Calculated properties

1. Ca2InO6Sb [P4/mmm]: r2SCAN meta-GGA cell volume per atom 13.3 Å³ per atom
2. rhombohedral F3Ga: DFT (PBEsol) cell volume per atom 11.7 Å³ per atom; vs measured: volume = 11.77 Å³/atom (293 K, diffraction)
3. AlInN2 [P3m1], at 3 GPa: DFT (PBEsol) cell volume per atom 12.7 Å³ per atom
4. GeNa2O3 [Cmc21], +3% biaxial strain in the (001) plane: DFT (PBEsol) cell volume per atom 14.5 Å³ per atom; vs measured: unstrained GeNa2O3 (Cmc21): volume = 13.83 Å³/atom (diffraction)
5. MgO2Zn [P3m1], -3% uniaxial strain along [0001]: DFT (PBE) cell volume per atom 12.1 Å³ per atom
6. Mo6PbS8 [R-3], -1.2% biaxial strain in the (0001) plane: DFT (PBEsol) cell volume per atom 17.8 Å³ per atom; vs measured: unstrained Mo6PbS8 (R-3): volume = 18.63 Å³/atom (diffraction)
7. N2O2RuSc2 [P-6m2]: DFT (PBEsol) cell volume per atom 11.6 Å³ per atom
8. CoCuSn2 [Pmn21]: DFT (PBE) cell volume per atom 17.2 Å³ per atom
9. CoSiZr [Pnma]: DFT (PBE) cell volume per atom 14.8 Å³ per atom
10. S3SeW2 [P-3m1]: GFN1-xTB (tight binding) cell volume per atom 17.5 Å³ per atom
11. O4TiZr [Pmn21], +1% uniaxial strain along [100]: DFT (PBE) cell volume per atom 19.3 Å³ per atom
12. BaO5Ti2 [C2], -3.6% biaxial strain in the (100) plane: PET-OMat-S+D3(BJ) (machine-learned potential) cell volume per atom 12.3 Å³ per atom; vs measured: unstrained BaO5Ti2 (C2): volume = 12.70 Å³/atom (293 K, diffraction)
13. BiIn2P [R3m], -2.4% uniaxial strain along [11-20]: PET-MAD-S 1.6 (machine-learned potential) cell volume per atom 31.3 Å³ per atom
14. Pb3Zr2SnO9 [Pm]: rSCAN cell volume per atom 14.4 Å³ per atom
15. rock-salt HPd, +1.6% biaxial strain in the (001) plane: DFT (PBEsol) cell volume per atom 8.5 Å³ per atom; vs measured: unstrained HPd (Fm-3m): volume = 8.52 Å³/atom (diffraction)
16. CdCeCuO4 [I4mm]: DFT (PBEsol) cell volume per atom 12.3 Å³ per atom
17. S3W [P4/nmm], at 3 GPa: GFN1-xTB (tight binding) (remark: doubtful: it relaxed to a cell whose proportions differ from the given one's by over 8%) cell volume per atom 25.1 Å³ per atom
18. TlAlH4 [I4/mcm]: DFT (PBE) cell volume per atom 12.1 Å³ per atom
19. rock-salt CrN [Fm-3m]: MACE-MPA-0 (machine-learned potential) (remark: not the ground state) cell volume per atom 8.7 Å³ per atom; vs measured: volume = 8.92 Å³/atom (diffraction)
20. LiNbO3 [P21/c]: PET-OMat-S (machine-learned potential) cell volume per atom 12.6 Å³ per atom; vs measured: LiNbO3 (R3c): volume = 10.62 Å³/atom (293 K, diffraction)
21. InSe4V [P21/c], -1% uniaxial strain along [010]: MACE-MPA-0 (machine-learned potential) cell volume per atom 22.3 Å³ per atom
22. Mo3Se8W [P-6m2], +0.5% uniaxial strain along [1-100]: PET-MAD-S 1.6+D3(BJ) (machine-learned potential) cell volume per atom 20.8 Å³ per atom
23. CoIrMoNi [Pmmm]: DFT-LDA cell volume per atom 12.1 Å³ per atom
24. CoMn2Ni [Pmmm], +2% biaxial strain in the (001) plane: DFT (PBEsol) cell volume per atom 11.0 Å³ per atom
25. Pb4SSe3 [Pm-3m]: r2SCAN meta-GGA cell volume per atom 28.8 Å³ per atom
26. Mn3SnN [R-3m], +1.5% biaxial strain in the (0001) plane: DFT (PBE) cell volume per atom 12.9 Å³ per atom
27. BF4Rb [P4/mbm]: DFT-LDA (remark: doubtful: it relaxed to a cell whose proportions differ from the given one's by over 8%) cell volume per atom 11.0 Å³ per atom; vs measured: BF4Rb (Pnma): volume = 15.61 Å³/atom (diffraction)
28. Fe4MnNi11 [Cm]: MEAM (force field) cell volume per atom 11.3 Å³ per atom
29. AuInO [Cmme]: DFT (PBE) cell volume per atom 21.8 Å³ per atom
30. MnCr2O4 [F-43m]: rigid-ion Morse (force field) cell volume per atom 11.0 Å³ per atom; vs measured: MnCr2O4 (Fd-3m): volume = 10.72 Å³/atom (diffraction)
31. O6ReW [P4/mmm], +3% biaxial strain in the (110) plane: WC cell volume per atom 14.1 Å³ per atom
32. C2HfP2Ta3 [P3m1]: DFT (PBE) cell volume per atom 14.2 Å³ per atom